Simulation summary

| Compound | Space group | Case | experimental value | Theory | Mean atomic volume [A^3/atom] |
|---|---|---|---|---|---|
| Nb4Ag3 | P6/mmm, #191 | - | - | r2SCAN+D3(BJ)-ATM | 17.5 |
| O3-LiNiO2 | - | at 2 gigapascals | - | DFT (PBEsol) | 8.1 |
| Mg2Zn5Se2Te5 | R3m, #160 | - | - | PET-OMat-S (machine-learned potential) | 29.0 |
| Cu3AuSn6 | R-3m, #166 | -2% strain applied along the [0001] axis | - | PET-MAD-S 1.6 (machine-learned potential) | 21.6 |
| Mg4Rh2PtAu | R-3m | -0.5% biaxial strain in the (0001) plane | - | PET-OMAD-S (machine-learned potential) | 15.1 |
| Rb2MgBr2Cl2 | I4/mmm, #139 | - | - | r2SCAN meta-GGA | 30.8 |
| YFeGa | P4/nmm, #129 | - | - | PET-OMAD-S (machine-learned potential) | 18.3 |
| GaSe2 | P1 | +1.6% uniaxial strain along [100] | - | r2SCAN meta-GGA | 26.2 |
| chalcopyrite-type ZnGeP2 | - | - | volume 20.05 Å³/atom (diffraction) | HSE06 hybrid DFT | 20.1 |
| ordered RuGe0.5Si0.5 | P2_1, #4 | biaxially strained by -1.2% in the (010) plane | - | PET-OMAD-S+D3(BJ) (machine-learned potential) | 12.9 |
| ordered Al0.25In0.75Br3 | C2, #5 | biaxially strained by +2.4% in the (100) plane | - | r2SCAN+D3(BJ) | 31.5 |
| Cs3AuGe4 | Pmmn, #59 | biaxially strained by -1.2% in the (001) plane | unstrained Cs3AuGe4 (Pmmn): volume 35.69 Å³/atom (diffraction) | MACE-MPA-0+D3(BJ) (machine-learned potential) | 35.3 |